{"formula": "zinc germanium nitride", "sg": "P2₁/c", "expt.": "ZnGeN2 (Pna21): volume 11.40 Å³/atom (diffraction)", "xc": "PET-OMAD-S+D3(BJ) (machine-learned potential)", "cell volume per atom [Å3/atom]": 11.7}
{"formula": "Zr-Ga compound Zr₂Ga", "sg": "I4/mcm", "expt.": "volume 20.39 Å³/atom (diffraction)", "xc": "r²SCAN", "cell volume per atom [Å3/atom]": 20.4}
{"formula": "zinc-blende aluminum arsenide", "expt.": "volume 22.67 Å³/atom (diffraction)", "xc": "PET-OMat-S (machine-learned potential)", "cell volume per atom [Å3/atom]": 23.6}
{"formula": "BiSbTe₃", "sg": "P2₁/m", "xc": "PET-MAD-S 1.6+D3(BJ) (machine-learned potential)", "cell volume per atom [Å3/atom]": 34.1}
{"formula": "platinum digermanide", "sg": "Pnnm", "expt.": "volume 17.39 Å³/atom (diffraction)", "xc": "PET-OMat-S (machine-learned potential)", "cell volume per atom [Å3/atom]": 18.2}
{"formula": "ordered In₀.₅Ga₀.₅Sb₀.₅As₀.₅", "sg": "P3m1", "xc": "DFT-LDA", "cell volume per atom [Å3/atom]": 27.8}
{"formula": "LiBGeO4", "sg": "I-4", "expt.": "volume 9.99 Å³/atom (diffraction)", "xc": "GGA-PBEsol", "cell volume per atom [Å3/atom]": 10.0}
{"formula": "rhombohedral antimony triiodide", "expt.": "volume 42.20 Å³/atom (diffraction)", "xc": "PBE+D3(BJ)", "cell volume per atom [Å3/atom]": 40.3}